Computed values

compound, symmetry, system, lab value, theory, remark, electron affinity [eV]
orthorhombic Sn2SSe, Amm2, "nanosheet, 2-layer slab", -, r²SCAN+rVV10, doubtful, 3.5
monoclinic In2Ga3As5 (100), C2, 13.9 Å thick film, -, PBEsol, -, 3.9
zinc blende ZnS (110), F-43m, 9.5 Å thick film, "electron affinity 3.8 eV ((110) face, photoemission ionisation energy minus band gap)", HSE06@PBE, -, 3.3
trigonal BaAg2S2 (11-20), P-3m1, 8.6 Å thick film, -, PBE, -, 2.9
SrB6, Pm-3m, "(311) surface, 5.0 Å film", -, PBEsol+D3, -, 3.4
wurtzite magnesium telluride (11-20), -, 13.7 Å thick film, -, r²SCAN+rVV10, -, 2.9
α-SnS, Pnma, "(010) surface, 4.0 Å film", "SnS (Pnma): electron affinity 3.65 eV (single crystal, 300 K, XPS and IPES)", PBE, -, 3.8
trigonal MgSn2Br6 (10-10), P-31m, 18.5 Å thick film, -, PBEsol, -, 4.0
orthorhombic titanium orthosilicate (010), Cmmm, 15.7 Å thick film, -, vdW-DF-cx, -, 6.6
trigonal In3AlGa2P3As3 (10-10), P31m, 18.5 Å thick film, -, PBEsol, -, 4.1
tetragonal SrCaPBr (110), P4/mmm, 9.2 Å thick film, -, revPBE+D3, -, 2.5
tetragonal InAl2As3 (100), I-4m2, 8.2 Å thick film, -, PBE0@PBE, -, 3.5